Simulation summary

| compound | space group | system | expt. | functional | volume [Å³/atom] |
|---|---|---|---|---|---|
| BaPb$_3$ intermetallic | R$\bar{3}$m, no. 166 | (0001) in-plane biaxial strain of -2.25% | - | DFT (r2SCAN) | 33.2 |
| C15 LaNi2 | Fd-3m | - | volume = 16.29 Å³/atom (diffraction) | DFT-PBEsol | 15.8 |